Within SOGGA11, Bi$_{2}$ZnSr$_{2}$ (Cmc2$_{1}$) is found to have a volume per atom of 36.2 Å³/atom.

Ru$_{3}$Zr$_{2}$Hf (P4/mmm) (-4.5% uniaxial strain along [001]) was studied in OFR2, where its volume per atom equals 16.5 Å³/atom.

ZnLi$_{2}$Cl$_{2}$Br$_{2}$ (Cmmm) was studied in PBE0, where its volume per atom equals 21.1 Å³/atom.

WMo2S4Te2 (Cm) (-1% uniaxial strain along [010]) was studied in rVV10, where its first-shell S bond distance (max.) equals 2.453 Å and its average lateral strain equals 0.256 %.

Within r²SCAN, W$_{5}$Ta (Cmmm) (-1.2% uniaxial strain along [001]) (remark: without LO-TO splitting) is found to have a highest-frequency Γ mode without LO–TO splitting of 225 cm⁻¹.

ZrPt2S2Se4 (P3m1) (+3% shear strain between [11-20] and [1-100]) was studied in vdW-DF2 (remark: doubtful: so small a gap may close between the k-points), where its calculated bandgap energy equals 0.09 eV.

Within MACE-MPA-0 (machine-learned potential), Hg5S3SeTe (R3m) (on the lattice of Cd5S3SeTe) is found to have a lowest q = 0 optical phonon frequency ν$_{opt}$ (minus sign if imaginary) of 15.77 cm⁻¹.

PdZn3N (Pm-3m) was studied in GGA-PBEsol, where its K$_{0}$ equals 133 GPa.

Within PET-MAD-S 1.6 (machine-learned potential), TaNb3Mo2C3 (P3m1) is found to have a K$_{0}$ of 232 GPa.

MoWV$_{2}$ (Fm$\bar{3}$m) was studied in OFR2, where its volume per atom equals 14.2 Å³/atom.

Within PET-OMat-S (machine-learned potential), IrRh (I41/amd) is found to have a formation energy per atom of -0.03 eV per atom.

ZnCuAuTi (F$\bar{4}$3m) was studied in HSEsol, where its lowest q = 0 optical phonon frequency ν$_{opt}$ (minus sign if imaginary) equals 112.7 cm⁻¹.

When InAs (wurtzite, P63mc) is measured, the band gap is 0.44 eV (nanostructure, 300 K, polarized photocurrent spectroscopy). Within r²SCAN, WZ indium arsenide (-1.6% uniaxial strain along [0001]) is found to have a calculated E$_{g}$^dir of 0.233 eV.

SnCuZr$_{2}$ (P4/mmm) was studied in LDA, where its electronic DOS in a window of about ±0.2 eV centered on the Fermi energy equals 0.828 states/eV per atom and its Fermi velocity averaged over the Fermi surface equals 3.520 10⁵ m/s.

Within LDA, In$_{3}$Sb$_{2}$ (P$\bar{3}$m1) is found to have an electronic DOS in a window of about ±0.2 eV centered on the Fermi energy of 0.364 states/eV per atom.

TiTaV2Ge2 (P4mm) was studied in HSE (remark: without LO-TO splitting), where its highest-frequency Γ mode without LO–TO splitting equals 343 cm⁻¹.

Within HSE, Al$_{3}$RuNb$_{2}$ (R$\bar{3}$m) is found to have a volume per atom of 15.4 Å³/atom.

AlScIn2N4 (Cm) was studied in PET-OMAD-S (machine-learned potential), where its formation energy per atom equals -0.68 eV per atom.

CaNbOsGa (F-43m) was studied in LAK, where its volume per atom equals 17.6 Å³/atom.

CaCu4As2 (R-3m) was studied in PET-OMAD-S (machine-learned potential) (remark: without LO-TO splitting), where its highest-frequency Γ mode without LO–TO splitting equals 215 cm⁻¹.

Ta$_{4}$GeP$_{3}$ (C2) was studied in r²SCAN, where its electronic DOS in a window of about ±0.4 eV centered on the Fermi energy equals 0.438 states/eV per atom and its highest Γ-point phonon frequency of the simulation cell equals 402.1 cm⁻¹.

Within GGA-PBEsol, AlGa$_{2}$InSb$_{4}$ (R3m) is found to have a G$_{VRH}$ of 26.05 GPa, a VRH-averaged elastic modulus E of 66.40 GPa, a c$_{11}$ of 86.72 GPa, a c$_{12}$ of 32.50 GPa, a c$_{13}$ of 26.94 GPa and a c$_{33}$ of 95.73 GPa.

Within GGA-PBEsol, calcium metatantalate (P4/mmm) is found to have a G$_{VRH}$ of 96.02 GPa, a VRH-averaged elastic modulus E of 250.3 GPa, a c$_{11}$ of 449.7 GPa, a c$_{12}$ of 58.07 GPa and a c$_{13}$ of 106.9 GPa.

Ga$_{2}$Pd$_{2}$SrBa (P$\bar{3}$m1) was studied in r2SCAN+SOC, where its formation energy per atom equals -0.66 eV per atom.